First-principles data

Al3CuTi2 (R-3m), under biaxial strain of +1.5% in the (11-20) plane by DFT-LDA -> net magnetic moment 0.00 μB/atom
PbSrO3 (R-3) by SevenNet-0 (machine-learned potential) -> elastic constant C44 36.31 GPa, Poisson's ratio (Hill average) 0.333, longitudinal speed of sound in a polycrystal 4.519 km/s, transverse speed of sound in a polycrystal 2.259 km/s, elastic Debye temperature 296.3 K
rhombohedral Ca3SiO5, under biaxial strain of -1.2% in the (10-10) plane by GGA-PBEsol -> lattice constant c 24.76 Å, density 3.174 g/cm³, mean distance to the nearest neighbour 1.942 Å, shortest distance from Ca to its first shell of neighbours 2.293 Å, longest distance from Ca to its first shell of neighbours 2.461 Å, strain normal to the (10-10) plane 0.914 %; vs measured: unstrained Ca3SiO5 (hatrurite, R3m): a = 7.15, c = 25.56 Å, density = 3.02 g/cm³ (X-ray density)
GaInPSb (P3m1) by PBEsol+SOC -> density of states within about 0.2 eV of the Fermi level 0.136 states/eV per atom
InPt3 (Cmmm) by SevenNet-l3i5 (machine-learned potential) -> volume 16.7 Å³/atom; vs measured: InPt3 (Pm-3m): volume = 15.86 Å³/atom (diffraction)
SrRu2O6 (P-31m), -4.5% biaxial strain in the (0001) plane by HSE -> volume 13.2 Å³/atom
YLa2Mg (P4/mmm) by optB88-vdW -> formation energy -0.01 eV/atom
Al2MgTe4 (P-42m) by HSE -> calculated smallest direct gap 2.344 eV
rhombohedral WS2, +2.25% shear, axes [11-20] and [0001] by HSE06+D3 (remark: without LO-TO splitting) -> highest zone-center phonon frequency 457 cm-1; vs measured: WS2 (P63/mmc): highest zone-centre phonon = 438 cm⁻¹ (at 300 K, by infrared reflectance, on a pressed pellet)
Cd2Ge2AsP3 (C2), uniaxial strain ε = +1% along [100] by PET-OMat-S (machine-learned potential) -> energy relative to the unstrained cell 0.513 meV/atom, uniaxial stress, positive in tension 0.694 GPa
InAl3Sb3As (P3m1) by GGA-PBEsol -> volume 28.8 Å³/atom
ordered In0.5Ga0.5Te (Pmn2_1) by DFT-LDA -> volume 27.0 Å³/atom